DFT results

Compound & Space group & System & lab value & Theory & Result \\
\hline
Ca2MgP2O8 & R-3m & - & - & DFT (PBEsol) & G_Hill 25.86 GPa; isotropic Young's modulus in the Voigt–Reuss–Hill (VRH) scheme 72.43 GPa; elastic constant C11 197.7 GPa; elastic constant C12 70.28 GPa; elastic constant C13 73.74 GPa; elastic constant C33 271.0 GPa \\
nickel & R-3m, No. 166 & +1.6% biaxial strain in the (111) plane & unstrained Ni (Fm-3m): ordered moment 0.6 μB (for Ni, reduced to saturation at 0 K) & PW91 & mean density of states in a window of roughly ±0.4 eV centred on EF 1.600 states/eV per atom; DOS spin polarization near EF -66.50 %; largest atomic spin magnetic moment 0.645 μ_B \\
dreyerite (bismuth vanadate) & - & (110)-oriented surface, film thickness 5.2 Å & - & DFT (PBE) & surface energy γ 0.37 J/m2 \\
(100)-oriented monoclinic gallium oxide surface & - & film thickness 12.1 Å & electron affinity 4 eV (single crystal, (100) face, photoemission spectroscopy) & DFT-LDA & electron affinity (EA) 5.67 eV \\